Simulation summary

BaCuP (I4₁md, no. 109) was studied in DFT-r2SCAN, where its theoretical minimum vertical band gap equals 0.405 eV.
Within DD-RSH-CAM, TaIrSi (F-43m) is found to have a theoretical minimum vertical band gap of 1.944 eV.
ordered Sn₀.₁₂₅Ge₀.₆₂₅Si₀.₂₅ (I4̄, no. 82) was studied in DFT-HSE06, where its theoretical minimum vertical band gap equals 0.979 eV.
Within DFT-PBEsol, Na₃TeF (Pm3̄m, no. 221) is found to have a theoretical minimum vertical band gap of 2.454 eV.
SnIn4S7 (P-3m1) (on the lattice of SnIn4Se7) was studied in DFT-r2SCAN, where its theoretical minimum vertical band gap equals 1.097 eV.
ScAuO2 (P63/mmc) (+1% biaxial strain in the (0001) plane, other dimensions held) was studied in DFT-HSE06, where its theoretical minimum vertical band gap equals 3.061 eV.
TiSe₂I₂ (C2/m, no. 12) (on the lattice of ZrSe2I2) was studied in HSE06+D3, where its theoretical minimum vertical band gap equals 1.748 eV.
Cd3Be2Se2Te3 (R3m) was studied in DFT-HSE06, where its theoretical minimum vertical band gap equals 1.289 eV.
GeSnS2 (Amm2) was studied in DFT-r2SCAN, where its theoretical minimum vertical band gap equals 1.055 eV.
Within DFT-r2SCAN, CaGaGeH (P3m1, no. 156) (on the lattice of CaAlGeH) is found to have a theoretical minimum vertical band gap of 1.157 eV.
Within DFT-PBEsol, Cd2GeSe4 (I-42m) is found to have a theoretical minimum vertical band gap of 1.297 eV.
K₂BaS₂ (I4/mmm, no. 139) was studied in r2SCAN0, where its theoretical minimum vertical band gap equals 4.171 eV.
LaNbO4 (Cmc21) was studied in DFT-HSE06, where its theoretical minimum vertical band gap equals 4.797 eV. Experiment gives LaNbO4 (C2/c) an optical gap of 4.35 eV (from a fit that allows for excitons, at an unstated temperature, by diffuse reflectance, on a powder).
Within r2SCANh, H2As2ZrO6 (P-3m1) (on the lattice of H2P2ZrO6) is found to have a theoretical minimum vertical band gap of 6.236 eV.
Sn₂HfSiO₈ (C2/m, no. 12) was studied in mTASK, where its theoretical minimum vertical band gap equals 4.274 eV.
Ga₂AlP₃ (P3m1, no. 156) was studied in r2SCAN0, where its theoretical minimum vertical band gap equals 3.791 eV.
Ba2MgO3 (Immm) was studied in DFT-HSE06, where its theoretical minimum vertical band gap equals 3.518 eV.
Within HISS, CuGa₃As₂Te₂ (P4̄m2, no. 115) (+1% biaxial strain in the (110) plane, other dimensions held) is found to have a theoretical minimum vertical band gap of 1.182 eV, an E_strain of 2.234 meV/atom and a mean in-plane stress (negative in compression) of 1.426 GPa.
Within rMS-RPBEl, B₂PAs (P4̄m2, no. 115) (-1.2% uniaxial strain along [100]) is found to have a theoretical minimum vertical band gap of 1.420 eV.
hexagonal diamond elemental silicon (P6₃/mmc, no. 194) (+0.75% biaxial strain in the (0001) plane) was studied in DFT-r2SCAN, where its theoretical minimum vertical band gap equals 1.244 eV. Experimentally, unstrained Si (Fd-3m) has a smallest direct gap of 3.37 eV (0 K, at Gamma point).
ordered Ga₀.₇₅Al₀.₂₅As (P4̄m2, no. 115) was studied in optB88-vdW, where its theoretical minimum vertical band gap equals 0.421 eV. In experiments on Ga0.75Al0.25As (alloy, F-43m), the band gap is 1.81 eV (film, 300 K, direct, reflectivity).
Within HSE06+D3(BJ), 3R-WS2 (R3m) is found to have a theoretical minimum vertical band gap of 2.527 eV. In experiments on it, the smallest direct gap is 2.06 eV (3R, 77 K, A exciton transition energy, exciton binding not added).
Within DFT-r2SCAN, YSF (Pnma) (-3% biaxial strain in the (001) plane) is found to have a theoretical minimum vertical band gap of 3.769 eV.
Within PBE0, CuAu-ordered Ga₀.₅Al₀.₅N (P4̄m2, no. 115) (at 7.5 GPa) is found to have a theoretical minimum vertical band gap of 5.189 eV.